First-principles data

r2SCAN predicts that Zr2V2C3 [C2/m] has a B_0 of 207 GPa.
Meep, on r2SCAN predicts that Hf2Co2SnBi [P-4m2] has a WGP ER (λ = 365 nm) of 43.8 dB and a TM transmittance of the wire-grid polarizer at 365 nm of 62 %.
r2SCAN+U gives LiBaAlV2Si3O12 [P21] a calculated band-gap energy of 1.3 eV.
r2SCAN predicts that TaW3C4 [P-6m2] has a degree of current spin polarization (negative when minority-spin dominated) of 0.00 %, a smallest unscreened plasma frequency for any polarisation direction of 3.90 eV, a maximum plasma frequency over all directions of 4.40 eV, a resistivity × mean free path (ρλ) of 13.8 10⁻¹⁶ Ω m², a ρ × λ (best axis) of 12.8 10⁻¹⁶ Ω m² and a (ρλ)_max (worst axis) of 16.3 10⁻¹⁶ Ω m².
HSE06 gives orthorhombic HgS [Pnma] a calculated direct gap E_g^dir of 3.02 eV. In the lab, HgS (P3221) shows a band gap of 2.0 eV.
r2SCAN predicts that rhombohedral Th4C3Sb [R-3m] has a volumetric mass density of 10.14 g/cm³, an energy relative to the most stable decomposition products of 23 meV atom⁻¹, an energy of cohesion of 6.71 eV atom⁻¹ and a density of states at the Fermi level of 0.31 per eV per atom.
r2SCAN gives monoclinic Sn5Cu6 [C2/c] a heat of formation of 0.0 eV atom⁻¹. Measurements on it find a formation enthalpy of -77.4 kJ/mol (η', 298 K).
HSE06 predicts that LaMnAsO6 [P312] has a calculated band-gap energy of 4.4 eV.
r2SCAN predicts that hexagonal Mg7Y [P-6m2] has a net magnetic moment μ of 0.0 μB per atom.
r2SCAN gives FePd3 [P63/mmc] a site magnetic moment (max.) of 3.55 μ_B, a saturation magnetic polarisation J_s of 0.87 T, a Fermi-level spin polarization magnitude of 41 % and an energy of the lowest non-ferromagnetic order relative to the ferromagnetic state of 87 meV per magnetic atom. As measured, FePd3 (Pm-3m) has a saturation moment per atom of 1.09 μB (experimental moment per formula unit). As measured, FePd3 (ordered AuCu3 type, Pm-3m) has an ordered moment of 2.73 μB (for Fe).
PBEsol predicts that LiNiH3 [Pm-3m] has a net magnetic moment μ of 0.0 μB per atom.
Meep, on r2SCAN+D4 predicts that monoclinic Cu2LuLi2Te4 [C2/m] has a WGP ER (λ = 248 nm) of 42.3 dB and a TM transmittance of the wire-grid polarizer at 248 nm of 42 %.